DFT results

compound; space group; system; theory; calculated Eg^dir [eV]; experiment
3R-MoTe2; R3m; +1.5% biaxial strain in the (0001) plane; B3LYP; 1.813; unstrained MoTe2 (P63/mmc): smallest direct gap 1.03 eV (room-temperature photoluminescence)